First-principles data

* Sc5AlN6 (C2/m, no. 12), -2% (001) biaxial strain: SevenNet-0 (machine-learned potential) mean atomic volume 10.7 Å³/atom
* TiMoTe4 (P-6m2, no. 187), +1.5% (0001) biaxial strain: rev-vdW-DF2 mean atomic volume 26.9 Å³/atom
* Hf4CrN5 (I4/m, no. 87): SevenNet-l3i5 (machine-learned potential) mean atomic volume 11.4 Å³/atom
* Nb3Ag (P2/m, no. 10): DFT-r2SCAN mean atomic volume 17.8 Å³/atom
* CdZn4Te5 (I-4m2), +0.5% biaxial strain in the (001) plane: MACE-MPA-0 (machine-learned potential) mean atomic volume 31.3 Å³/atom
* L10 NiFe (P4/mmm), +1% uniaxial strain along [001]: DFT-PBEsol mean atomic volume 10.8 Å³/atom; vs experiment: unstrained NiFe (P4/mmm): volume = 11.49 Å³/atom (diffraction)
* wurtzite GaP (P6_3mc, no. 186), -0.5% (0001) biaxial strain: DFT-PBE mean atomic volume 20.7 Å³/atom; vs experiment: unstrained GaP (F-43m): volume = 20.24 Å³/atom (diffraction)
* Na2SO4-V, +1.5% (001) biaxial strain: DFT-r2SCAN mean atomic volume 12.6 Å³/atom; vs experiment: unstrained Na2SO4 (Fddd): volume = 12.67 Å³/atom (diffraction)
* TaNb3C4 (Pm-3m, no. 221): DFT-r2SCAN mean atomic volume 11.4 Å³/atom
* MgMnO3 (Pm-3m): DFT-PBEsol mean atomic volume 9.9 Å³/atom
* cubic perovskite LaAlO3, under uniaxial strain of -1.5% in the [110] direction: PET-OMAD-S (machine-learned potential) mean atomic volume 10.8 Å³/atom; vs experiment: unstrained LaAlO3 (Pm-3m): volume = 11.11 Å³/atom (diffraction)
* WO3 (P-42_1m, no. 113): DFT-PBEsol mean atomic volume 14.0 Å³/atom; vs experiment: WO3 (P21/c): volume = 13.22 Å³/atom (diffraction)
* ScGa3O6 (Cm, no. 8): DFT-PBEsol (remark: doubtful) mean atomic volume 10.5 Å³/atom
* TaW3S6Te2 (P3m1, no. 156): PBE+D3(BJ) mean atomic volume 19.0 Å³/atom
* galena (PbS), under uniaxial strain of +1.2% in the [111] direction: DFT-PBE mean atomic volume 27.2 Å³/atom; vs experiment: unstrained PbS (Fm-3m): volume = 26.15 Å³/atom (diffraction)
* WMoS6 (Amm2), +1.5% biaxial strain in the (001) plane: GFN1-xTB (tight binding) (remark: doubtful: it relaxed to a cell whose proportions differ from the given one's by over 8%) mean atomic volume 21.9 Å³/atom
* Ti3In (Pm-3m, no. 221): DFT (LDA) mean atomic volume 16.9 Å³/atom
* rhombohedral Bi2Se3 (R-3m, no. 166), +2% (0001) biaxial strain: DFT (LDA) mean atomic volume 27.7 Å³/atom; vs experiment: unstrained Bi2Se3 (R-3m): volume = 28.38 Å³/atom (diffraction)
* Pb4Ge3Sn (R3m, no. 160): PET-MAD-S 1.6 (machine-learned potential) mean atomic volume 33.7 Å³/atom
* TaCr2CN2 (Amm2, no. 38): MACE-MPA-0 (machine-learned potential) mean atomic volume 9.2 Å³/atom
* Mg3CdZn2O6 (Cm), -1% biaxial strain in the (001) plane: SevenNet-0 (machine-learned potential) mean atomic volume 12.9 Å³/atom
* zinc-blende ZnS (F-43m, no. 216), under uniaxial strain of -1% in the [111] direction: DFT-PBEsol mean atomic volume 19.1 Å³/atom; vs experiment: unstrained ZnS (F-43m): volume = 19.84 Å³/atom (diffraction)
* PdPtTe2 (Pmmm, no. 47), under uniaxial strain of +1.5% in the [001] direction: PET-OMat-S (machine-learned potential) mean atomic volume 27.3 Å³/atom
* wurtzite AlSb (P6_3mc, no. 186), +1.6% (0001) biaxial strain: DFT-PBEsol mean atomic volume 30.0 Å³/atom; vs experiment: unstrained AlSb (F-43m): volume = 28.86 Å³/atom (diffraction)
* InAlAsP (Pmm2, no. 25), under uniaxial strain of +1% in the [100] direction: DFT-PBE mean atomic volume 25.0 Å³/atom
* ScAl3O6 (Pm, no. 6): DFT-PBEsol mean atomic volume 14.6 Å³/atom
* FeCoC2O6 (R-3, no. 148): DFT (LDA) mean atomic volume 8.8 Å³/atom
* Y3TaO7 (Cmcm, no. 63), at 16 GPa: PET-OMat-S+D3(BJ) (machine-learned potential) mean atomic volume 12.1 Å³/atom; vs experiment: Y3TaO7 (C2221) at ambient pressure: volume = 13.17 Å³/atom (diffraction)
* NiAs-type PtBi: PET-OMat-S (machine-learned potential) mean atomic volume 23.6 Å³/atom; vs experiment: volume = 22.13 Å³/atom (diffraction)
* WMoN2 (P3m1, no. 156): r²SCAN+D3(BJ)-ATM mean atomic volume 10.0 Å³/atom
* Sc4InAlN6 (C2/m), -2% uniaxial strain along [001]: DFT-PBE mean atomic volume 11.1 Å³/atom
* MnSeTe (P2_1/c, no. 14), under uniaxial strain of +1.2% in the [001] direction: PET-OMat-S (machine-learned potential) mean atomic volume 19.2 Å³/atom